Volume: theory against experiment

C3H9AlO9 (R-3)
- calculated, r²SCAN+rVV10: 9.88 Å³/atom
- experiment: 10.16 Å³/atom (150 K, diffraction)

(NH4)2Cu(PO3F)2·2H2O (C2/m)
- calculated, r²SCAN+U+rVV10: 8.53 Å³/atom
- calculated, r²SCAN+rVV10: 8.53 Å³/atom
- experiment: 8.93 Å³/atom (293 K, diffraction)

LuCu3Fe4O12 (Im-3)
- calculated, GGA-PBE: 9.55 Å³/atom
- calculated, r²SCAN+U: 9.93 Å³/atom
- experiment: 9.74 Å³/atom (300 K, diffraction)

K2B4O7 (P-1)
- calculated, GGA-PBEsol: 11.97 Å³/atom
- calculated, revTPSS: 12.25 Å³/atom
- calculated, r²SCAN: 11.94 Å³/atom
- calculated, GGA-PBE: 12.48 Å³/atom
- calculated, r²SCAN+D4: 11.77 Å³/atom
- calculated, PBE0: 12.13 Å³/atom
- calculated, PET-OMat (a learned potential that was trained on PBE), at its own relaxed structure and not DFT's: 12.51 Å³/atom
- calculated, HSE: 12.12 Å³/atom
- experiment: 11.92 Å³/atom (diffraction)

double perovskite Ba2CoWO6
- calculated, r²SCAN+D3: 13.18 Å³/atom
- calculated, LDA: 12.46 Å³/atom
- calculated, r²SCAN: 13.3 Å³/atom
- calculated, RPBE: 14.03 Å³/atom
- calculated, GGA-PBE: 13.55 Å³/atom
- calculated, PBE0: 13.31 Å³/atom
- calculated, HSE: 13.31 Å³/atom
- calculated, GGA-PBEsol: 12.9 Å³/atom
- experiment: 13.33 Å³/atom (diffraction)
- experiment: 13.30 Å³/atom (diffraction)

BaNi12B6 (R-3m)
- calculated, GGA-PBE: 10.65 Å³/atom
- calculated, r²SCAN: 10.4 Å³/atom
- calculated, LDA: 9.93 Å³/atom
- experiment: 10.65 Å³/atom (diffraction)

NaAgZr2F11 (P-1)
- calculated, r²SCAN: 14.94 Å³/atom
- calculated, GGA-PBE: 15.97 Å³/atom
- experiment: 14.99 Å³/atom (diffraction)

MnTa2O6 (Pbcn)
- calculated, r²SCAN+U: 11.83 Å³/atom
- experiment: 11.71 Å³/atom (diffraction)